FrLiZnPo2 (space group I-4m2) / PET-MAD-S 1.6 (machine-learned potential) / elastic constant C44 13.91 GPa / Poisson's ratio (Hill average) 0.217 / longitudinal speed of sound in a polycrystal 2.411 km/s / transverse speed of sound in a polycrystal 1.449 km/s / elastic Debye temperature 146.2 K
Ti2W5 (space group R-3m, no. 166) / EAM (force field) / elastic constant C44 101.2 GPa / Poisson's ratio (Hill average) 0.281
CoPt3Ni4 (space group P4/mmm) / SevenNet-l3i5 (machine-learned potential) / elastic constant C44 117.7 GPa / Poisson's ratio (Hill average) 0.345
MgMo4Ir5 (space group P4/mmm, no. 123) / SevenNet-l3i5 (machine-learned potential) / elastic constant C44 139.1 GPa / Poisson's ratio (Hill average) 0.322 / longitudinal speed of sound in a polycrystal 5.016 km/s / transverse speed of sound in a polycrystal 2.572 km/s / elastic Debye temperature 345.6 K
Nb6CN2 (space group P-31m, no. 162) / PET-OMat-S (machine-learned potential) / elastic constant C44 115.3 GPa / Poisson's ratio (Hill average) 0.317 / longitudinal speed of sound in a polycrystal 6.762 km/s / transverse speed of sound in a polycrystal 3.500 km/s / elastic Debye temperature 484.4 K
chalcopyrite AgAlS2 (space group I-42d) / GAM / elastic constant C44 30.95 GPa / Poisson's ratio (Hill average) 0.318 / longitudinal speed of sound in a polycrystal 4.804 km/s / transverse speed of sound in a polycrystal 2.481 km/s / elastic Debye temperature 293.4 K
CdHg3Se3Te (space group R3m, no. 160) / DFT (PBEsol) / elastic constant C44 12.06 GPa / Poisson's ratio (Hill average) 0.369 / longitudinal speed of sound in a polycrystal 3.002 km/s / transverse speed of sound in a polycrystal 1.368 km/s / elastic Debye temperature 147.4 K
MgHg2ZnSe4 (space group I-42m, no. 121) / DFT (PBEsol) / elastic constant C44 24.47 GPa / highest zone-centre vibration of the computed cell 273.7 cm⁻¹ / energy of mixing from Hg3ZnSe4 and Mg3ZnSe4 in the I-42m structure 6.144 meV/atom / Poisson's ratio (Hill average) 0.358 / longitudinal speed of sound in a polycrystal 3.459 km/s / transverse speed of sound in a polycrystal 1.627 km/s
ZrTi2AgN (space group P4/mmm, no. 123) / PET-MAD-S 1.6 (machine-learned potential) / elastic constant C44 53.27 GPa / Poisson's ratio (Hill average) 0.328
GaSn2Bi (space group I-42d) / MACE-MPA-0 (machine-learned potential) / elastic constant C44 11.72 GPa / Poisson's ratio (Hill average) 0.387 / longitudinal speed of sound in a polycrystal 2.806 km/s / transverse speed of sound in a polycrystal 1.205 km/s / elastic Debye temperature 125.1 K
Y2VAsO8 (space group I-4m2) / SevenNet-0+D3(BJ) (machine-learned potential) / elastic constant C44 47.48 GPa / Poisson's ratio (Hill average) 0.340 / longitudinal speed of sound in a polycrystal 6.625 km/s / transverse speed of sound in a polycrystal 3.262 km/s / elastic Debye temperature 458.4 K
In2GaAl2Sb5 (space group I-4m2) / PET-OMAD-S+D3(BJ) (machine-learned potential) / elastic constant C44 32.04 GPa / Poisson's ratio (Hill average) 0.296 / Vickers hardness (empirical estimate) 3.600 GPa / longitudinal speed of sound in a polycrystal 3.934 km/s / transverse speed of sound in a polycrystal 2.116 km/s / elastic Debye temperature 226.4 K
MgZrAg (space group P4/nmm) / MACE-MPA-0 (machine-learned potential) / elastic constant C44 47.33 GPa / Poisson's ratio (Hill average) 0.309 / longitudinal speed of sound in a polycrystal 4.211 km/s / transverse speed of sound in a polycrystal 2.214 km/s / elastic Debye temperature 268.8 K
Ba2MgGa7 (space group P-4m2, no. 115) / MACE-MPA-0 (machine-learned potential) / elastic constant C44 36.10 GPa / Poisson's ratio (Hill average) 0.235
BaSrRh6Zn4 (space group P6/mmm) / PET-OMat-S (machine-learned potential) / elastic constant C44 49.92 GPa / highest zone-centre vibration of the computed cell 266.9 cm⁻¹ / energy of mixing from SrRh3Zn2 and BaRh3Zn2 in the P6/mmm structure 3.167 meV/atom / Poisson's ratio (Hill average) 0.310 / longitudinal speed of sound in a polycrystal 4.514 km/s / transverse speed of sound in a polycrystal 2.367 km/s
Mn2Fe3Pd3Ni2 (space group P4mm) / SevenNet-0 (machine-learned potential) (remark: not the ground state; doubtful: it relaxed to a cell whose proportions differ from the given one's by over 8%) / elastic constant C44 71.18 GPa / Poisson's ratio (Hill average) 0.319 / longitudinal speed of sound in a polycrystal 4.708 km/s / transverse speed of sound in a polycrystal 2.425 km/s / elastic Debye temperature 347.2 K
Nb2Ir2GaSb (space group I-42d, no. 122) / PBE0 / elastic constant C44 96.30 GPa / highest zone-centre vibration of the computed cell 265.6 cm⁻¹ / Poisson's ratio (Hill average) 0.312 / longitudinal speed of sound in a polycrystal 5.301 km/s / transverse speed of sound in a polycrystal 2.772 km/s / elastic Debye temperature 347.7 K
SrCuGa2Al (space group I-4m2) / MACE-MPA-0 (machine-learned potential) / elastic constant C44 35.23 GPa / Poisson's ratio (Hill average) 0.265 / longitudinal speed of sound in a polycrystal 4.308 km/s / transverse speed of sound in a polycrystal 2.436 km/s / elastic Debye temperature 295.8 K
Co5Pd2Ni (space group R3m, no. 160) / PET-OMat-S (machine-learned potential) / elastic constant C44 73.29 GPa / Poisson's ratio (Hill average) 0.296
Ba2SrRu3O9 (space group R-3m) / SevenNet-0 (machine-learned potential) / elastic constant C44 14.12 GPa / highest zone-centre vibration of the computed cell 596.5 cm⁻¹ / Poisson's ratio (Hill average) 0.384 / longitudinal speed of sound in a polycrystal 4.635 km/s / transverse speed of sound in a polycrystal 2.009 km/s / elastic Debye temperature 280.3 K
AlNbO4 (space group I41md) / SevenNet-0 (machine-learned potential) / elastic constant C44 102.0 GPa / Poisson's ratio (Hill average) 0.298 / longitudinal speed of sound in a polycrystal 8.395 km/s / transverse speed of sound in a polycrystal 4.502 km/s / elastic Debye temperature 679.4 K
Na2Fe2OSe2 (space group I4/mmm) / PET-OMat-S (machine-learned potential) / elastic constant C44 20.81 GPa / Poisson's ratio (Hill average) 0.270 / longitudinal speed of sound in a polycrystal 4.519 km/s / transverse speed of sound in a polycrystal 2.538 km/s / elastic Debye temperature 317.6 K [experiment: Debye temperature = 277 K (polycrystal, calorimetric, T^3 term of low-temperature heat capacity)]
CoPdNi3 (space group R3m, no. 160) / EAM (force field) / elastic constant C44 52.22 GPa / Poisson's ratio (Hill average) 0.332 / longitudinal speed of sound in a polycrystal 5.057 km/s / transverse speed of sound in a polycrystal 2.535 km/s / elastic Debye temperature 370.6 K
PtNi2Cu4 (space group R3m, no. 160) / EAM (force field) / elastic constant C44 47.54 GPa / Poisson's ratio (Hill average) 0.327